tetragonal Ga₂Te₅ (digallium pentatelluride) [#87] by HSE06 hybrid DFT => calculated VBM–CBM gap 1.6 eV [measured: Ga2Te5 (I4/m): smallest direct gap 1.36 eV (film, optical absorption corrected for scattering)]
Bi2O2S [P-3m1], +2% biaxial strain in the (0001) plane by HSE06 hybrid DFT => lowest q = 0 optical phonon frequency ν_opt (minus sign if imaginary) 58.44 cm-1
hexagonal ordered Na₀.₅Li₀.₅O [#187] by r2SCAN+D3(BJ)-ATM => calculated VBM–CBM gap 2.3 eV
AuAgIn3Sn [Pmm2] by HISS => electronic DOS in a window of about ±0.4 eV centered on the Fermi energy 0.319 states/eV per atom
cubic MgAl [#221] by HSE06 hybrid DFT => mean atomic volume 19 Å³ per atom
tetragonal Zr₂CP [#123] by DFT-LDA => electronic DOS in a window of about ±0.4 eV centered on the Fermi energy 0.333 states/eV per atom
InGaAl2N4 [C2/m], at 5 GPa by r2SCAN meta-GGA => maximum first-shell Ga–neighbour separation r_max 2.152 Å, volumetric strain -1.992 %
tetragonal MgBeGe₂P₄ [#82], -1% biaxial strain in the (110) plane by r2SCAN meta-GGA => elastic strain energy 2.093 meV per atom, average of the two in-plane principal stresses (tension taken as positive) -1.713 GPa